Calculated properties

| crystal | symmetry | case | method | calculated smallest valence-to-conduction band gap at the same k-point [eV] | measured |
|---|---|---|---|---|---|
| Na3YCl6 | R-3 | (11-20) surface, 3.5 Å film | HSE06@PBE | 5.764 | - |
| InAs (indium arsenide) | - | (110) film, ca. 11 Å thick, outermost arsenic exchanged for antimony | HSE06 | 1.047 | - |
| HfS₃ (hafnium trisulfide) | P2₁/m, no. 11 | sheet, 2 layers thick | HSE06@PBE | 2.059 | HfS3 (monoclinic ZrSe3-type, P21/m): smallest direct gap = 2.3 eV (nanostructure, UV-vis-NIR absorption) |
| α-GeSe | Pnma | - | LDA | 0.825 | smallest direct gap = 1.21 eV (orthorhombic layered, 300 K, photoreflectance) |
| (112̄0) Cu₃AuOS surface | R3m, no. 160 | film thickness 9.8 Å | HSE06 | 1.936 | - |
| (110) chalcopyrite copper indium diselenide surface | - | film thickness 8.2 Å | HSE06 | 1.583 | bulk CuInSe2 (chalcopyrite, I-42d): band gap = 1.04 eV (single crystal, 300 K, spectroscopic ellipsometry) |
| (112̄0) GaZnPS surface | R3m, no. 160 | film thickness 5.7 Å | HSE06@PBE | 2.022 | - |
| LiInBr2I2 | P2/m | sheet, 1 layer | HSE06@PBE | 2.654 | - |
| CaMg2Sb2 | P-3m1 | (10-11) surface, 14.2 Å film | r2SCAN | 1.344 | - |
| (112̄0) AlIn₂P₂As surface | P3m1, no. 156 | film thickness 4.2 Å | PBE0@PBE | 3.342 | - |
| GaS (gallium(II) sulfide) | R3̄m, no. 166 | sheet, 1 ML | HSE06@PBE | 3.542 | GaS (3-layer polytype, R-3m): band gap = 2.55 eV (film, room-temperature photoluminescence) |
| Ti₂N₂O | Cc, no. 9 | - | PBEsol | 1.422 | - |
| ZnHgCdS₃ | Imm2, no. 44 | - | PBE0@PBE | 2.424 | - |
| Sb₂SeTe₂ | Pm, no. 6 | sheet, 2 layers thick | PBE+D3(BJ) | 0.431 | bulk Sb2SeTe2 (alloy, R-3m): band gap = 0.42 eV (98 K, FTIR) |
| MgF2 | - | (100) film, about 9 Å thick, with Cl for the outermost F | PBEsol | 3.185 | - |
| orthorhombic tridymite (SiO2) | C2221 | - | HSE06@PBE | 7.361 | SiO2 (P42/mnm): optical gap = 8.75 eV (single crystal, 290 K, optical absorption threshold) |
| (100) t-hafnia surface | - | film thickness 3.6 Å | PBEsol | 4.031 | bulk HfO2 (phase not stated): smallest direct gap = 5.9 eV |
| Ga2AlAs3 | P3m1 | - | HSE06@PBE | 1.530 | - |
| YIn2N3 | Immm | (010) surface, 4.8 Å film | PW91 | 0.522 | - |
| AlGaAs₂ | Cm, no. 8 | - | PBEsol | 1.100 | - |
| Al₂In₃As₄Sb | Cm, no. 8 | - | HSE06+D3(BJ) | 1.173 | - |
| wurtzite GaAs | P63mc | - | HSE06@PBE | 1.119 | GaAs (F-43m): band gap = 1.4 eV (300 K) |
| (001) AlGaInN₃ surface | P2₁, no. 4 | film thickness 9.8 Å | PBE+D3 | 1.744 | - |
| CaH2 | Fm-3m | - | HSE06 | 4.191 | - |